Simulation summary

Crystal & Space group & Functional & Volume [Å³/atom] & experiment \\
\hline
C14H14N6O & Cc, monoclinic & r2SCAN+rVV10 & 9.5 & - \\
Ca3Co4Sn13 & Pm-3n & DFT-r2SCAN & 21.9 & - \\
FrScO2 & Pna21, orthorhombic & DFT-r2SCAN & 21.9 & - \\
ZnHf4N3 & P63/mmc & DFT-r2SCAN & 13.5 & - \\
Nb3CoB7 & Cmcm, orthorhombic & DFT-r2SCAN & 9.1 & - \\
Mg4Ga3 & P-3, trigonal & DFT-r2SCAN & 19.5 & - \\
C22H30N4O6 & P-1, triclinic & r2SCAN+rVV10 & 8.5 & - \\
Mn7Ru6 & C2 & DFT-r2SCAN & 13.2 & - \\
Fe2NiIr5 & I4/mmm, tetragonal & DFT-r2SCAN & 13.4 & - \\
Mg3Zr12Ti & P4/mmm & DFT-r2SCAN & 22.4 & - \\
YFe4As2 & P42/mnm, tetragonal & DFT-r2SCAN & 15.2 & - \\
Tl2ThI4Br2 & C2/m & r2SCAN+rVV10 & 40.7 & - \\
CrO3 & Pmc21, orthorhombic & r2SCAN+rVV10 & 13.4 & CrO3 (Ama2): volume = 14.71 Å³/atom (diffraction) \\
K2TlIrBr6 & R-3, rhombohedral & r2SCAN+rVV10 & 32.1 & - \\
Ca2Pd2In3 & C2/m, monoclinic & DFT-r2SCAN & 22.9 & - \\
Sc2PtGa & P4/mmm, tetragonal & DFT-r2SCAN & 18.2 & - \\
Cu6Zn3Ge & P21/m, monoclinic & DFT-r2SCAN & 12.5 & - \\
orthorhombic ZnSb & - & r2SCAN+rVV10 & 25.2 & volume = 24.41 Å³/atom (diffraction) \\
RbAtBr2 & R-3m, rhombohedral & r2SCAN+rVV10 & 52.5 & - \\
K2Ba2US6 & C2/m, monoclinic & r2SCAN+rVV10 & 32.0 & - \\
Ba4Mg3Ag & P4/mmm, tetragonal & DFT-r2SCAN & 39.9 & - \\
Ni2PdP & Cmcm & DFT-r2SCAN & 11.8 & - \\
Ca2NiPd3Ge4 & P-4m2, tetragonal & DFT-r2SCAN & 18.2 & - \\
Mg2ZnSn2 & Ibam & DFT-r2SCAN & 22.9 & - \\